SevenNet-0 (machine-learned potential) gives MoIrCo2 (space group Ama2) a G_Hill of 53.58 GPa, a Young's modulus E in the Hill approximation of 150.2 GPa, a Poisson's ratio νH in the Hill approximation of 0.401, a longitudinal acoustic velocity (polycrystalline average) of 4.950 km/s, an aggregate shear-wave velocity VS of 2.009 km/s and a θD from elastic constants of 290.3 K. MACE-MPA-0 (machine-learned potential) predicts that Zn2Hg4TeSSe4 (space group #8) ((1+1) SL) has a G_Hill of 15.04 GPa, a Young's modulus E in the Hill approximation of 40.44 GPa, a largest normal-mode wavenumber at the simulation cell's Brillouin-zone center of 251.4 cm-1, a Poisson's ratio νH in the Hill approximation of 0.344, a longitudinal acoustic velocity (polycrystalline average) of 3.050 km/s and an aggregate shear-wave velocity VS of 1.485 km/s. PET-OMat-S (machine-learned potential) predicts that La2PdPtGa2N2 (space group #115) ((1+1) SL) has a G_Hill of 46.43 GPa, a Young's modulus E in the Hill approximation of 122.5 GPa, a largest normal-mode wavenumber at the simulation cell's Brillouin-zone center of 557.1 cm-1, a Poisson's ratio νH in the Hill approximation of 0.319, a longitudinal acoustic velocity (polycrystalline average) of 4.496 km/s and an aggregate shear-wave velocity VS of 2.316 km/s. DFT-PBEsol predicts that Pd2Pt2NiCu3 (space group #123) ((2+2) SL) has a G_Hill of 69.87 GPa, a Young's modulus E in the Hill approximation of 188.8 GPa, an elastic modulus C11 of 289.2 GPa, an elastic modulus C12 of 164.8 GPa, an elastic modulus C13 of 190.2 GPa and an elastic modulus C33 of 235.0 GPa. SevenNet-0 (machine-learned potential) predicts that galena (PbS) (space group Fm-3m) has a G_Hill of 22.78 GPa, a Young's modulus E in the Hill approximation of 59.26 GPa, an elastic modulus C11 of 110.3 GPa, an elastic modulus C12 of 19.13 GPa, an elastic modulus C44 of 13.76 GPa and a Poisson's ratio νH in the Hill approximation of 0.300. Measurements on it find a shear modulus of 31.9 GPa (295 K, Voigt-Reuss-Hill average of measured elastic constants), a Young's modulus of 70.2 GPa (300 K, from measured sound speeds, ultrasonic pulse-echo), a C11 of 127 GPa (rock salt, 300 K), a C12 of 29.8 GPa (cubic), a C44 of 23 GPa (300 K) and a Poisson's ratio of 0.27 (polycrystal). SevenNet-0 (machine-learned potential) predicts that YCo2Si (space group #63) has a G_Hill of 52.30 GPa, a Young's modulus E in the Hill approximation of 140.1 GPa, a Poisson's ratio νH in the Hill approximation of 0.340, a longitudinal acoustic velocity (polycrystalline average) of 5.869 km/s, an aggregate shear-wave velocity VS of 2.893 km/s and a θD from elastic constants of 387.0 K. PET-OMAD-S (machine-learned potential) gives CsZnP (space group P63/mmc) a G_Hill of 25.62 GPa, a Young's modulus E in the Hill approximation of 62.47 GPa, an elastic modulus C11 of 97.12 GPa, an elastic modulus C12 of 25.50 GPa, an elastic modulus C13 of 11.43 GPa and an elastic modulus C33 of 57.68 GPa. PET-OMAD-S (machine-learned potential) predicts that Y2ScGaC (space group P4/mmm) has a G_Hill of 72.54 GPa, a Young's modulus E in the Hill approximation of 169.3 GPa, an elastic modulus C11 of 197.6 GPa, an elastic modulus C12 of 24.43 GPa, an elastic modulus C13 of 26.96 GPa and an elastic modulus C33 of 211.4 GPa. PET-MAD-S 1.6 (machine-learned potential) gives PdCd2Cu2Au2 (space group #6) ((2+2) SL) a G_Hill of 17.91 GPa, a Young's modulus E in the Hill approximation of 50.78 GPa, a Poisson's ratio νH in the Hill approximation of 0.417, a longitudinal acoustic velocity (polycrystalline average) of 3.274 km/s, an aggregate shear-wave velocity VS of 1.234 km/s and a θD from elastic constants of 161.5 K. SevenNet-l3i5 (machine-learned potential) predicts that TiGaRuIr (space group #156) ((3+3) SL) has a G_Hill of 27.08 GPa, a Young's modulus E in the Hill approximation of 78.22 GPa, a Poisson's ratio νH in the Hill approximation of 0.444, a longitudinal acoustic velocity (polycrystalline average) of 4.785 km/s, an aggregate shear-wave velocity VS of 1.516 km/s and a θD from elastic constants of 210.9 K. PET-OMAD-S (machine-learned potential) gives Ta2Zr2In2AlGa (space group P4mm) (1 + 1 superlattice) a G_Hill of 38.11 GPa, a Young's modulus E in the Hill approximation of 103.8 GPa, an elastic modulus C11 of 213.1 GPa, an elastic modulus C12 of 60.31 GPa, an elastic modulus C13 of 103.4 GPa and an elastic modulus C33 of 166.7 GPa. PET-OMAD-S (machine-learned potential) predicts that V2Rh (space group #12) has a G_Hill of 71.84 GPa, a Young's modulus E in the Hill approximation of 194.0 GPa, a Poisson's ratio νH in the Hill approximation of 0.350, a longitudinal acoustic velocity (polycrystalline average) of 6.006 km/s, an aggregate shear-wave velocity VS of 2.883 km/s and a θD from elastic constants of 409.2 K. MACE-MPA-0 (machine-learned potential) gives Rh8CuNi (space group P4/mmm) (1 + 1 superlattice) a G_Hill of 114.8 GPa, a Young's modulus E in the Hill approximation of 297.2 GPa, a Poisson's ratio νH in the Hill approximation of 0.294, a longitudinal acoustic velocity (polycrystalline average) of 5.857 km/s, an aggregate shear-wave velocity VS of 3.164 km/s and a θD from elastic constants of 439.6 K. DFT-PBEsol gives SrO (space group #194) a G_Hill of 48.27 GPa, a Young's modulus E in the Hill approximation of 122.9 GPa, an elastic modulus C11 of 154.3 GPa, an elastic modulus C12 of 68.62 GPa, an elastic modulus C13 of 33.34 GPa and an elastic modulus C33 of 235.3 GPa. Experimentally, SrO (cubic, Fm-3m) has a shear modulus of 59 GPa (293 K, polycrystal average from single-crystal data) and a Young's modulus of 143 GPa (293 K, polycrystal average from single-crystal data). SevenNet-l3i5 (machine-learned potential) gives Sc2ZrO (space group #194) (remark: doubtful: it relaxed to a cell whose proportions differ from the given one's by over 8%) a G_Hill of 35.79 GPa, a Young's modulus E in the Hill approximation of 95.34 GPa, an elastic modulus C11 of 194.9 GPa, an elastic modulus C12 of 90.84 GPa, an elastic modulus C13 of 68.05 GPa and an elastic modulus C33 of 90.40 GPa. PET-OMat-S (machine-learned potential) predicts that FeNiZn4CdAg (space group #47) ((1+1) SL) has a G_Hill of 34.63 GPa, a Young's modulus E in the Hill approximation of 92.94 GPa, a largest normal-mode wavenumber at the simulation cell's Brillouin-zone center of 205.3 cm-1, a Poisson's ratio νH in the Hill approximation of 0.342, a longitudinal acoustic velocity (polycrystalline average) of 4.137 km/s and an aggregate shear-wave velocity VS of 2.027 km/s. MACE-MPA-0 (machine-learned potential) predicts that Cr4CoNiB4 (space group #47) ((1+1) SL) has a G_Hill of 181.8 GPa, a Young's modulus E in the Hill approximation of 451.9 GPa, a Poisson's ratio νH in the Hill approximation of 0.242, a longitudinal acoustic velocity (polycrystalline average) of 8.712 km/s, an aggregate shear-wave velocity VS of 5.080 km/s and a θD from elastic constants of 815.9 K. PET-OMAD-S (machine-learned potential) predicts that MgHfZrIn (space group #51) ((1+1) SL) has a G_Hill of 36.44 GPa, a Young's modulus E in the Hill approximation of 95.32 GPa, a Poisson's ratio νH in the Hill approximation of 0.308, a longitudinal acoustic velocity (polycrystalline average) of 4.018 km/s, an aggregate shear-wave velocity VS of 2.116 km/s and a θD from elastic constants of 255.9 K. DFT-PBEsol predicts that ordered Al0.5Ga0.5N (space group #160) ((2+2) SL) has a G_Hill of 112.3 GPa, a Young's modulus E in the Hill approximation of 282.7 GPa, a Poisson's ratio νH in the Hill approximation of 0.259, a Vickers hardness predicted by an empirical model of 16.96 GPa, a longitudinal acoustic velocity (polycrystalline average) of 8.532 km/s and an aggregate shear-wave velocity VS of 4.868 km/s. PET-OMat-S (machine-learned potential) gives CrCoCuIn (space group #129) ((1+1) SL) a G_Hill of 42.12 GPa, a Young's modulus E in the Hill approximation of 111.9 GPa, a Poisson's ratio νH in the Hill approximation of 0.328, a longitudinal acoustic velocity (polycrystalline average) of 4.389 km/s, an aggregate shear-wave velocity VS of 2.220 km/s and a θD from elastic constants of 307.0 K. PET-OMat-S (machine-learned potential) predicts that Sr2SbBr (space group #166) has a G_Hill of 11.13 GPa, a Young's modulus E in the Hill approximation of 28.31 GPa, an elastic modulus C11 of 45.25 GPa, an elastic modulus C12 of 17.25 GPa, an elastic modulus C13 of 12.00 GPa and an elastic modulus C33 of 24.14 GPa. DFT (r2SCAN) predicts that Eu2Li2Te2HF (space group #115) ((1+1) SL) has a G_Hill of 26.38 GPa, a Young's modulus E in the Hill approximation of 64.91 GPa, a largest normal-mode wavenumber at the simulation cell's Brillouin-zone center of 826.8 cm-1, a maximum site-projected spin moment of 6.824 μB, a Poisson's ratio νH in the Hill approximation of 0.230 and a longitudinal acoustic velocity (polycrystalline average) of 3.609 km/s. SevenNet-0 (machine-learned potential) gives Pt4NiCu3 (space group P4/mmm) a G_Hill of 60.76 GPa, a Young's modulus E in the Hill approximation of 166.0 GPa, an elastic modulus C11 of 255.1 GPa, an elastic modulus C12 of 193.1 GPa, an elastic modulus C13 of 173.5 GPa and an elastic modulus C33 of 273.7 GPa. PET-OMAD-S (machine-learned potential) gives RbScSeS (space group #6) ((1+1) SL) a G_Hill of 26.35 GPa, a Young's modulus E in the Hill approximation of 66.03 GPa, a Poisson's ratio νH in the Hill approximation of 0.253, a longitudinal acoustic velocity (polycrystalline average) of 4.467 km/s, an aggregate shear-wave velocity VS of 2.568 km/s and a θD from elastic constants of 290.1 K. PET-OMat-S (machine-learned potential) predicts that TaWRh4Ni2 (space group #38) ((1+1) SL) has a G_Hill of 115.4 GPa, a Young's modulus E in the Hill approximation of 300.5 GPa, a largest normal-mode wavenumber at the simulation cell's Brillouin-zone center of 270.4 cm-1, a Poisson's ratio νH in the Hill approximation of 0.302, a longitudinal acoustic velocity (polycrystalline average) of 5.508 km/s and an aggregate shear-wave velocity VS of 2.931 km/s. PET-MAD-S 1.6 (machine-learned potential) gives CaMgTaN3 (space group #5) a G_Hill of 60.64 GPa, a Young's modulus E in the Hill approximation of 157.9 GPa, a largest normal-mode wavenumber at the simulation cell's Brillouin-zone center of 808.9 cm-1, a Poisson's ratio νH in the Hill approximation of 0.302, a longitudinal acoustic velocity (polycrystalline average) of 6.132 km/s and an aggregate shear-wave velocity VS of 3.264 km/s. SevenNet-l3i5 (machine-learned potential) gives Co4Ni4N (space group I4/mmm) (1 + 1 superlattice) a G_Hill of 93.32 GPa, a Young's modulus E in the Hill approximation of 253.6 GPa, a largest normal-mode wavenumber at the simulation cell's Brillouin-zone center of 683.4 cm-1, a Poisson's ratio νH in the Hill approximation of 0.358, a longitudinal acoustic velocity (polycrystalline average) of 7.006 km/s and an aggregate shear-wave velocity VS of 3.290 km/s. PET-OMAD-S (machine-learned potential) gives Mg2Au4AlGa (space group P-6m2) (2 + 2 superlattice) a G_Hill of 39.51 GPa, a Young's modulus E in the Hill approximation of 105.1 GPa, a Poisson's ratio νH in the Hill approximation of 0.330, a longitudinal acoustic velocity (polycrystalline average) of 3.771 km/s, an aggregate shear-wave velocity VS of 1.900 km/s and a θD from elastic constants of 243.4 K. PET-OMat-S (machine-learned potential) predicts that LaZnAlGaGe (space group P4mm) (1 + 1 superlattice) has a G_Hill of 21.59 GPa, a Young's modulus E in the Hill approximation of 58.49 GPa, a Poisson's ratio νH in the Hill approximation of 0.355, a longitudinal acoustic velocity (polycrystalline average) of 3.970 km/s, an aggregate shear-wave velocity VS of 1.884 km/s and a θD from elastic constants of 230.9 K. SevenNet-0 (machine-learned potential) predicts that Eu2HFCl2 (space group P-4m2) (1 + 1 superlattice) has a G_Hill of 21.72 GPa, a Young's modulus E in the Hill approximation of 56.05 GPa, a largest normal-mode wavenumber at the simulation cell's Brillouin-zone center of 905.2 cm-1, a Poisson's ratio νH in the Hill approximation of 0.290, a longitudinal acoustic velocity (polycrystalline average) of 3.611 km/s and an aggregate shear-wave velocity VS of 1.963 km/s. PET-MAD-S 1.6 (machine-learned potential) predicts that HfTiV6 (space group P4mm) (1 + 1 superlattice) has a G_Hill of 22.97 GPa, a Young's modulus E in the Hill approximation of 64.61 GPa, a largest normal-mode wavenumber at the simulation cell's Brillouin-zone center of 238.6 cm-1, a Poisson's ratio νH in the Hill approximation of 0.406, a longitudinal acoustic velocity (polycrystalline average) of 4.447 km/s and an aggregate shear-wave velocity VS of 1.768 km/s. PET-OMat-S (machine-learned potential) gives GdYIn2Al4 (space group P4/mmm) (1 + 1 superlattice) a G_Hill of 42.54 GPa, a Young's modulus E in the Hill approximation of 104.5 GPa, an elastic modulus C11 of 112.2 GPa, an elastic modulus C12 of 47.54 GPa, an elastic modulus C13 of 33.45 GPa and an elastic modulus C33 of 122.3 GPa.